Computed values

[r2SCAN meta-GGA] MnCuAl2 (P4/mmm): magnetic moment per atom = 0.0 μ_B/atom
[r2SCAN meta-GGA] BaAuSi (P213): magnetic moment per atom = 0.0 μ_B/atom
[r²SCAN+rVV10] La2SnO (P4/nmm): magnetic moment per atom = 0.0 μ_B/atom
[r²SCAN+rVV10] Ga2Te5 (C2/m): magnetic moment per atom = 0.0 μ_B/atom
[r2SCAN meta-GGA] Co5Ga (P-62m): magnetic moment per atom = 1.4 μ_B/atom
[r2SCAN meta-GGA] Au2As2P (C2/m): magnetic moment per atom = 0.0 μ_B/atom
[r2SCAN meta-GGA] Mo2CoBe3 (P63/mmc): magnetic moment per atom = 0.0 μ_B/atom
[r2SCAN meta-GGA] Sc12Co6Al (Im-3): magnetic moment per atom = 0.0 μ_B/atom
[r2SCAN meta-GGA] CaSnO3 (I4/mcm): magnetic moment per atom = 0.0 μ_B/atom
[HSE06 hybrid DFT] half-Heusler TaRuSb: magnetic moment per atom = 0.0 μ_B/atom
[r2SCAN meta-GGA] Tm6RuO12 (R-3) (remark: 4f moments left out; the magnetic order is undecided): magnetic moment per atom = 0.1 μ_B/atom
[GGA-PBEsol] TiTaSe (P4/nmm): magnetic moment per atom = 0.0 μ_B/atom
[r2SCAN meta-GGA] Sc2Zr2Co2In5 (Pbam): magnetic moment per atom = 0.0 μ_B/atom
[r²SCAN+rVV10] BaSn2Bi (Cm): magnetic moment per atom = 0.0 μ_B/atom
[HSE06 hybrid DFT] Ca2BiH2 (I4/mmm): magnetic moment per atom = 0.0 μ_B/atom
[r2SCAN meta-GGA] Er2Mn2Si2C (C2/m) (remark: 4f moments left out): magnetic moment per atom = 0.0 μ_B/atom
[HSE06 hybrid DFT] Ho3NTe3 (Pnma) (remark: 4f moments left out): magnetic moment per atom = 0.0 μ_B/atom
[r2SCAN meta-GGA] NiRh2Ga3 (P4/mmm): magnetic moment per atom = 0.0 μ_B/atom
[HSE06 hybrid DFT] GaAsO4 (C2221): magnetic moment per atom = 0.0 μ_B/atom
[r2SCAN meta-GGA] Ti3Mn2Hg (P4/mmm): magnetic moment per atom = 0.0 μ_B/atom
[r2SCAN meta-GGA] YIn(PO4)2 (I-4m2): magnetic moment per atom = 0.0 μ_B/atom
[r²SCAN+rVV10] Ag2CdGeSe3S (Cm): magnetic moment per atom = 0.0 μ_B/atom
[r2SCAN meta-GGA] LiB6C (Amm2): magnetic moment per atom = 0.0 μ_B/atom
[r2SCAN meta-GGA] Y5Mg4Ru4 (I4/m): magnetic moment per atom = 0.0 μ_B/atom
[r²SCAN+rVV10] K2AuBi (Cmcm): magnetic moment per atom = 0.0 μ_B/atom
[r2SCAN meta-GGA] KSc(CO3)2 (R-3): magnetic moment per atom = 0.0 μ_B/atom
[r2SCAN meta-GGA] Pt2AuZn4 (R-3m): magnetic moment per atom = 0.0 μ_B/atom
[r²SCAN+U] brannerite-type CoV2O6: magnetic moment per atom = 0.0 μ_B/atom [lab value: saturation moment per atom 0.5 μB (powder, in a saturating field, 2 K, SQUID-VSM)]
[rev-vdW-DF2] CaF2 (Pnma): magnetic moment per atom = 0.0 μ_B/atom
[r2SCAN meta-GGA] Sr2SiS4 (P21/m): magnetic moment per atom = 0.0 μ_B/atom
[HSE06+D3] ZrGeTe4 (Cmc21): magnetic moment per atom = 0.0 μ_B/atom
[HSE06 hybrid DFT] CuGaSeS (I212121): magnetic moment per atom = 0.0 μ_B/atom